DFT results

According to MS2, MgY4ScFe2 [R-3m] has a density of states within about 0.2 eV of the Fermi energy of 1.071 states/eV per atom, a spin polarization around the Fermi energy of -29.38 % and a highest spin magnetic moment among all atomic sites of 2.676 μB.

At the GGA-PBEsol level, CSi3 [R3m] (-1.2% isotropic strain within the (0001) plane) shows a density of states within about 0.2 eV of the Fermi energy of 0.234 states/eV per atom, a ⟨v_F⟩ of 8.389 10⁵ m/s and an average in-plane stress (tensile positive) of -2.399 GPa.

At the GGA-PBE level, L12 FePd3 shows a density of states within about 0.2 eV of the Fermi energy of 0.901 states/eV per atom, a ⟨v_F⟩ of 2.754 10⁵ m/s, a spin polarization around the Fermi energy of -52.37 %, a highest spin magnetic moment among all atomic sites of 3.297 μB, a polarization-averaged intraband plasma energy of 5.409 eV and a ρ_0λ averaged over transport directions of 12.25 10⁻¹⁶ Ω m². Measurements on it find an ordered moment of 3 μB (for Fe, neutron diffraction).

At the PBE+D3(BJ) level, Au [Fm-3m] (-2.25% biaxial strain in the (001) plane) shows a density of states within about 0.2 eV of the Fermi energy of 0.282 states/eV per atom, a ⟨v_F⟩ of 13.56 10⁵ m/s and an average in-plane stress (tensile positive) of -2.154 GPa.

According to GGA-PBEsol, Sn3As2 [Pn-3m] (remark: doubtful: the k-mesh, or the interpolation on it, may be too coarse) has a density of states within about 0.2 eV of the Fermi energy of 0.271 states/eV per atom.

According to GGA-PBEsol, barium nitride (BaN2) [C2/c] has a density of states within about 0.2 eV of the Fermi energy of 0.473 states/eV per atom.

At the GGA-PBE level, lanthanum antimonide (La2Sb) [I4/mmm] shows a density of states within about 0.2 eV of the Fermi energy of 1.369 states/eV per atom.

According to GGA-PBE, a sheet of HfReS2Se2 (on the lattice of MoReS2Se2) has a density of states within about 0.2 eV of the Fermi energy of 0.382 states/eV per atom.

At the revPBE level, barium manganese nickel oxide (Ba2MnNiO6) [P4/mmm] ([110] axis strained uniaxially by -1%) shows a density of states within about 0.2 eV of the Fermi energy of 0.971 states/eV per atom, a spin polarization around the Fermi energy of -2.69 % and a highest spin magnetic moment among all atomic sites of 2.415 μB.

At the GGA-PBEsol level, the Ir-Co compound IrCo7 [P-6m2] shows a density of states within about 0.2 eV of the Fermi energy of 0.949 states/eV per atom, a spin polarization around the Fermi energy of -38.30 % and a highest spin magnetic moment among all atomic sites of 1.742 μB.

According to r2SCAN+rVV10, SnSi3Ge4 [R3m] (-3.6% biaxial strain in the (10-10) plane) has a density of states within about 0.2 eV of the Fermi energy of 0.066 states/eV per atom, a strain energy per atom of 33.67 meV per atom and an average in-plane stress (tensile positive) of -6.657 GPa.

According to LDA, B1 LaS has a density of states within about 0.2 eV of the Fermi energy of 0.534 states/eV per atom and a ⟨v_F⟩ of 7.353 10⁵ m/s.

At the GGA-PBEsol level, Cd5SSe2Te2 [R3m] shows a density of states within about 0.2 eV of the Fermi energy of 0.232 states/eV per atom.

At the GGA-PBEsol level, siderite (FeCO3) [R-3c] shows a density of states within about 0.2 eV of the Fermi energy of 0.901 states/eV per atom, a spin polarization around the Fermi energy of -100 % and a highest spin magnetic moment among all atomic sites of 3.587 μB. Experimentally, it has an ordered moment of 5 μB (calcite type, for Fe, neutron diffraction).

According to GGA-PBEsol, WTiO4 [Cmmm] has a density of states within about 0.2 eV of the Fermi energy of 0.584 states/eV per atom, a G_Hill of 112.7 GPa and an aggregate Young's modulus Y (VRH) of 294.9 GPa.

According to GGA-PBEsol, hafnium indium nitride (Hf3InN4) [Pm-3m] has a density of states within about 0.2 eV of the Fermi energy of 0.276 states/eV per atom.

According to LDA, the Ta-Ga-Al compound Ta2GaAl [Pmmm] (-1.5% isotropic strain within the (001) plane) has a density of states within about 0.2 eV of the Fermi energy of 0.396 states/eV per atom and a ⟨v_F⟩ of 5.697 10⁵ m/s.

According to r²SCAN, WMoGeSi3 [Amm2] ([100] axis strained uniaxially by +3%) (remark: doubtful) has a density of states within about 0.2 eV of the Fermi energy of 0.082 states/eV per atom.

At the GGA-PBEsol level, niobium phosphide (NbP) [P-6m2] (lattice fixed to that of MoP) shows a density of states within about 0.2 eV of the Fermi energy of 0.288 states/eV per atom and a ⟨v_F⟩ of 3.695 10⁵ m/s.

At the GGA-PBEsol level, MnPtAlSn [F-43m] (on the lattice of MnNiAlSn) shows a density of states within about 0.2 eV of the Fermi energy of 0.673 states/eV per atom, a ⟨v_F⟩ of 2.713 10⁵ m/s, a spin polarization around the Fermi energy of -67.52 % and a highest spin magnetic moment among all atomic sites of 3.282 μB.

At the GGA-PBE level, cubic Laves phase SrIr2 (+2% isotropic strain within the (001) plane) shows a density of states within about 0.2 eV of the Fermi energy of 1.045 states/eV per atom.

According to LDA, TaW4Mo3 [Cmmm] has a density of states within about 0.2 eV of the Fermi energy of 0.474 states/eV per atom.

According to r²SCAN, tungsten titanium silicide (WTiSi2) [Pmm2] (+2% isotropic strain within the (001) plane) has a density of states within about 0.2 eV of the Fermi energy of 0.359 states/eV per atom, a ⟨v_F⟩ of 6.546 10⁵ m/s and an average in-plane stress (tensile positive) of 6.043 GPa.

According to PW91, the Mo-Ru-Al compound MoRu2Al [Fm-3m] has a density of states within about 0.2 eV of the Fermi energy of 0.964 states/eV per atom and a ⟨v_F⟩ of 2.401 10⁵ m/s.

At the SCAN level, PbSbO3 [Pm-3m] shows a density of states within about 0.2 eV of the Fermi energy of 0.153 states/eV per atom.

At the RPBE level, the Fe-Co-Pd compound Fe2CoPd [P4/mmm] ([100] axis strained uniaxially by +1.6%) shows a density of states within about 0.2 eV of the Fermi energy of 0.632 states/eV per atom, a ⟨v_F⟩ of 3.637 10⁵ m/s, a spin polarization around the Fermi energy of -57.38 %, a highest spin magnetic moment among all atomic sites of 3.020 μB, a strain energy per atom of 1.572 meV per atom and a longitudinal stress in uniaxial tension (+) or compression (−) of 2.346 GPa.

At the LDA level, L12 Ni3Pt [Pm-3m] shows a density of states within about 0.2 eV of the Fermi energy of 1.653 states/eV per atom, a ⟨v_F⟩ of 2.549 10⁵ m/s, a spin polarization around the Fermi energy of -56.16 %, a G_Hill of 106.9 GPa, an aggregate Young's modulus Y (VRH) of 282.5 GPa and a c11 of 349.0 GPa.

According to rSCAN, a two-dimensional (2D) nanosheet of TiSTe (uniaxial strain ε_yy = +1.5%, y in-plane and ⊥ shortest lattice vector) has a density of states within about 0.2 eV of the Fermi energy of 0.247 states/eV per atom.

According to rev-vdW-DF2, SnGe3Te4 [Pm] (under biaxial strain of -3% in the (001) plane, other dimensions fixed) (remark: doubtful) has a density of states within about 0.2 eV of the Fermi energy of 0.100 states/eV per atom.

At the GGA-PBE level, Fe2Co2Ni [I4mm] shows a density of states within about 0.2 eV of the Fermi energy of 1.229 states/eV per atom, a spin polarization around the Fermi energy of -75.77 % and a highest spin magnetic moment among all atomic sites of 2.613 μB.

According to LDA, a two-dimensional (2D) nanosheet of SnSTe (lattice fixed to that of MoSTe) has a density of states within about 0.2 eV of the Fermi energy of 0.945 states/eV per atom.

According to LDA, Ge2BiGaSe5 [P3m1] has a density of states within about 0.2 eV of the Fermi energy of 0.309 states/eV per atom.